DFT results

At the rSCAN level, alpha-germanium monoselenide (-1.5% strain applied along the [001] axis) shows an electron effective mass of 0.25 electron masses.
According to DFT (LDA), Ba₃Zr₂Te₇ (I4/mmm, No. 139) has a density of states within about 0.4 eV of the Fermi level of 0.233 states/eV per atom.
At the r2SCAN+rVV10 level, Cd₂Zn₃S₄Se (R3m, No. 160) (1.5 GPa) shows an electron effective mass of 0.17 electron masses.
According to DFT-PBE, Si₆GeC₅ (P31m, No. 157) (+2% biaxial strain parallel to (0001)) has a lattice constant a of 5.709 Å, a lattice constant c of 5.294 Å, a density of 3.348 g/cm³, a mean distance to the nearest neighbour of 1.969 Å, a shortest distance from Ge to its first shell of neighbours of 2.297 Å and a longest distance from Ge to its first shell of neighbours of 2.304 Å.
At the DFT-PBEsol level, MnFe₂Ni₉ (P4/mmm, No. 123) shows a lattice constant a of 3.496 Å, a lattice constant c of 10.49 Å, a density of 8.997 g/cm³, a mean distance to the nearest neighbour of 2.457 Å, a shortest distance from Mn to its first shell of neighbours of 2.472 Å and a longest distance from Mn to its first shell of neighbours of 2.496 Å.
According to PBE+D3(BJ), InGaS2 (P-3m1) (on the lattice of InGaSe2) has a hole mass (harmonic mean over directions) of 0.536 m_e.
At the MACE-MPA-0 (machine-learned potential) level, Na2SeO (P31m) shows an elastic constant C44 of 2.66 GPa.
At the DFT-PBE level, Ba₂BiSbO₆ (Fm3̄m, No. 225) (-2% strain applied along the [111] axis) shows a lattice constant a of 8.655 Å, a density of 7.190 g/cm³, a mean distance to the nearest neighbour of 2.242 Å, a shortest distance from Sb to its first shell of neighbours of 2.017 Å, a longest distance from Sb to its first shell of neighbours of 2.017 Å and a mean transverse strain of 0.655 %. Experimentally, unstrained Ba2BiSbO6 (Fm-3m) has a = 8.579 Å (diffraction).
According to PBE+U, GdMn3Pb2 (P6/mmm) has a magnetic moment of 0.75 μB per atom.
According to PET-MAD-S 1.6 (machine-learned potential), Co3S4 (Fd-3m) has a volume of 14.1 Å³ per atom. In experiments on it, the volume is 14.84 Å³/atom (diffraction).
At the DFT-PBEsol level, Be₂Cd₃S₄Te (I4̄m2, No. 119) shows a density of 4.702 g/cm³, a mean distance to the nearest neighbour of 2.343 Å, a lattice constant a of 3.874 Å, a lattice constant c of 28.77 Å and a mean distance from the Be site to its 4 nearest neighbours of 2.194 Å.
At the DFT-PBE level, InSc₂AlN₄ (P3m1, No. 156) shows a hole mass (harmonic mean over directions) of 0.806 m_e.